Computed values

formula  symmetry  case  method  result  expt.
In4Sc6CuAg4Li5O20  C2/m  cadmium substituting for indium (Cd(In))  the study of a defect (r2SCAN, against HSE06's band edges)  E_form (mid-gap Fermi level, growth conditions favoring the defect) -0.30 eV  -
SnMg7Ag16Ge8Se32  P1  -  HSEsol  formation enthalpy -0.52 eV/atom  -
Mn2Gd2O7  P2_1  -  HSE06  calculated minimum direct energy gap 2.41 eV  -
LiLa2CoO6  I4/m  -  HSE06  calculated band-gap energy 1.51 eV  -
IrHfAs  P-62m  -  r2SCAN  net spin moment 0.00 μ_B/atom  -
Ti2BaK2Cs6O9  P-1  -  r2SCAN  net spin moment 0.00 μ_B/atom  -
ZnCs6As2Te  R-3m  (0001) surface plane  band alignment in G0W0 (on r2SCAN's bands)  ionization energy (G0W0) 3.05 eV; G0W0 electron affinity of the most stable surface 0.99 eV  -
YLa4ON4  R-3m  -  r2SCAN+rVV10  modulus of rigidity 76 GPa; tensile modulus 193 GPa  -
GaRh2Mg  P4/mmm  -  r2SCAN  net spin moment 0.00 μ_B/atom  -
Cu2GeO3  P6_3/mmc  -  HSE06  calculated minimum direct energy gap 2.98 eV; calculated SOC-corrected band gap 2.88 eV; density 2.92 g/cc; ΔE vs. competing phases 69 meV atom⁻¹  -
Ni8PdPt3Ir4O32  Pmm2  -  r2SCAN  K0 181 GPa  -
La12Bi3PdSe8  C2/m  -  r2SCAN+rVV10  density 6.97 g/cc; ΔE vs. competing phases 27 meV atom⁻¹; cohesive energy 5.40 eV/atom; DOS at EF 0.40 per eV per atom  -
AuAg3Se2  I4_132  -  r2SCAN+rVV10  modulus of rigidity 15 GPa; tensile modulus 41 GPa  -
tellurium(VI) oxide  R-3c  -  HSE06 with spin-orbit coupling where it matters, at 300 K  density of states effective mass for electrons mde with the HSE06 hybrid functional 0.50 m0  -
NH4AgZn2F6  Pmn2_1  -  r2SCAN  formation enthalpy -1.68 eV/atom  -
Pt2OsMo3  Pmma  (001) surface plane, slab: large  RPBE  H2O adsorption energy (RPBE) -0.24 eV; NH3 adsorption energy (RPBE) -0.69 eV; ΔE_H2O* − ΔE_NH3* calculated with RPBE 0.45 eV  -
thorium diphosphate  Cmcm  (010) surface plane  r2SCAN  specific surface energy 0.51 J/m^2  -
IrAlCl6  P2/c  -  r2SCAN+rVV10  density 4.07 g/cc; ΔE vs. competing phases 6 meV atom⁻¹; cohesive energy 3.69 eV/atom  -
Ba8NiTa16O87P16  R3  -  r2SCAN  density 5.57 g/cc; ΔE vs. competing phases 31 meV atom⁻¹; cohesive energy 6.42 eV/atom  -
Ga4Re12W13  I-43m  (100) surface plane  r2SCAN  workfunction 4.82 eV  -
LiSc7Ta4WC9F6  Cm  -  r2SCAN  K0 103 GPa  -
Ta3CdS6  P6_322  (0001) surface plane, slab: large  learned potential, on a structure that it relaxed and DFT didn't  E_ads(H) from an ML potential on its own relaxed geometry without DFT relaxation -0.46 eV  -
InVTe2O8  P21/c  -  r2SCAN+rVV10  formation enthalpy -1.74 eV/atom  -
ZnHg3Te4  I-42m  -  r2SCAN+rVV10  V/N 33.0 Å³/atom  -
Cu2SrO2  I4_1/amd  -  r2SCAN  electronic contribution to the dielectric constant from r2SCAN 5.56  -
Ti3Cu2O8  C2/m  -  r2SCAN+U  formation enthalpy -2.45 eV/atom  -
Al4Cd2S7  Cmm2  neutral cadmium-site vacancy (V(Cd)), Cd-rich conditions  r2SCAN+rVV10  ΔEf 0.94 eV  -
Nb3RhTl4O14  R-3m  -  r2SCAN  K0 157 GPa  -
PdBi2  I4/mmm  -  r2SCAN+rVV10  V/N 24.6 Å³/atom  volume 24.46 Å³/atom (diffraction)
MnP-type ZrTe  Pnma  -  r2SCAN+rVV10  formation enthalpy -1.04 eV/atom  -
AlAuF8  P-1  -  r2SCAN+rVV10  modulus of rigidity 23 GPa; tensile modulus 54 GPa  -
TiRaO3  Pbcm  -  HSE06  V/N 17.0 Å³/atom  -